Computed values

Formula; Space group; System; Method; Longitudinal speed of sound in a polycrystal [km/s]; Transverse speed of sound in a polycrystal [km/s]; Elastic Debye temperature [K]; observed
AlSb; F-43m; -; GGA-PBEsol; 4.683; 2.615; 281.1; longitudinal speed of sound = 4.85 km/s (298 K), transverse speed of sound = 2.84 km/s, Debye temperature = 292 K (referred to 0 K)
ordered Sc0.5In0.5N; R-3m; -2.4% isotropic strain within the (10-10) plane; GGA-PBEsol; 7.583; 4.283; 629.1; -
rock-salt YSe; Fm-3m; -; PET-OMat-S (machine-learned potential); 4.095; 1.713; 200.0; -
ZrInN2; P4/mmm; -; GGA-PBEsol; 6.289; 3.232; 465.1; -
L12 Ni3Sn; Pm-3m; -; PET-OMAD-S (machine-learned potential); 5.382; 2.914; 418.0; -
galena (PbS); -; -; GGA-PBE; 3.567; 2.032; 224.1; longitudinal speed of sound = 3450 m/s, or 3.45 km/s (300 K, ultrasonic pulse-echo), transverse speed of sound = 2.049 km/s (295 K, Voigt-Reuss-Hill average of measured elastic constants), Debye temperature = 229 K (rock salt, 300 K)
CsCl-type YAg; -; -; PET-OMAD-S (machine-learned potential); 3.834; 1.971; 231.2; -
CrW; Pm-3m; -; GGA-PBEsol; 5.787; 3.072; 429.8; -
ScAgSn; F-43m; -; PET-OMAD-S (machine-learned potential); 4.295; 2.247; 266.8; -
alpha-LiMgP; -; -; PET-OMAD-S (machine-learned potential); 7.416; 4.591; 578.1; -
HfPd2Ga; Fm-3m; -; PET-OMAD-S (machine-learned potential); 3.852; 1.115; 150.4; -
A15 V3Ir; Pm-3n; -; PET-OMAD-S (machine-learned potential); 5.945; 3.201; 450.1; Debye temperature = 445 K (A15)
fluorite-type SrCl2; Fm-3m; at p = 0.5 GPa; PET-OMAD-S (machine-learned potential); 4.241; 2.156; 239.5; "SrCl2 (Fm-3m) at ambient pressure: transverse speed of sound = 2.25 km/s (195 K, orientational average); SrCl2 (fluorite, Fm-3m) at ambient pressure: longitudinal speed of sound = 4.122 km/s, Debye temperature = 236.7 K (single crystal, 298 K, from elastic constants, isotropic Hill average from single-crystal elastic constants, Brillouin scattering)"
In4AsN3; P-43m; -; PET-OMAD-S (machine-learned potential); 4.722; 2.280; 289.8; -
SrH2; Fm-3m; -; PET-OMAD-S (machine-learned potential); 4.647; 2.701; 353.1; -
ScAs; Fm-3m; constrained to the ScS lattice; PET-OMAD-S (machine-learned potential); 6.493; 3.373; 436.9; -
CuIr3; Pm-3m; -; GGA-PBEsol; 5.012; 2.552; 356.7; -
AgCuIn; F-43m; -; PET-OMat-S (machine-learned potential); 3.259; 1.245; 155.2; -
w-BN; -; -; rev-vdW-DF2; 16.00; 10.53; 1895; longitudinal speed of sound = 16000 m/s (wurtzite, orientational average, inelastic X-ray scattering), transverse speed of sound = 11450 m/s, or 11.45 km/s (wurtzite, orientational average, inelastic X-ray scattering), Debye temperature = 1400 K (wurtzite, 300 K)
A15 Ta3Au; -; -; PET-OMAD-S (machine-learned potential); 4.013; 1.957; 252.9; -
LiNi3H4; Pm-3m; -; GGA-PBEsol; 6.606; 3.507; 638.3; -
ordered AlP0.5Sb0.5; P-4m2; uniaxially strained by -1% along [100]; GGA-PBEsol; 5.756; 3.195; 365.6; -
rock-salt CaSe; -; at p = 2 GPa; PET-OMAD-S (machine-learned potential); 5.105; 2.953; 336.9; -
La3ScN; Pm-3m; -; MACE-MPA-0 (machine-learned potential); 3.946; 2.287; 250.2; -
CoAsS; P213; -; PET-OMAD-S (machine-learned potential); 6.558; 3.958; 542.0; -
Heusler ScPd2Al; -; -; PET-OMAD-S (machine-learned potential); 4.873; 2.146; 288.2; -
Ge5C3; P-43m; -; PET-OMAD-S (machine-learned potential); 6.563; 3.896; 529.0; -
ordered LiAl0.5Ga0.5Te2; I-4; -; LDA; 3.334; 1.709; 186.9; -
rock-salt RbCl; Fm-3m; at p = 0.5 GPa; PET-OMAD-S (machine-learned potential); 3.188; 1.714; 175.9; "RbCl (NaCl type, Fm-3m) at ambient pressure: Debye temperature = 157 K (diffraction, from X-ray Debye-Waller factors); RbCl (rock salt, Fm-3m) at ambient pressure: longitudinal speed of sound = 3.07 km/s (300 K, Hill average of single-crystal elastic constants, ultrasonic pulse), transverse speed of sound = 1.643 km/s (295 K, Hill average from single-crystal stiffnesses, ultrasonic pulse)"
IrPt3; Pm-3m; -; GGA-PBEsol; 4.592; 2.244; 306.1; -
zinc-blende Sn0.5Ge0.5; -; +3% isotropic strain within the (001) plane; GGA-PBEsol; 3.954; 2.329; 249.1; -
half-Heusler NbFeSb; -; -; PET-OMAD-S (machine-learned potential); 5.317; 2.850; 368.1; Debye temperature = 375 K (polycrystal, calorimetric, C/T vs T² fit below 11 K)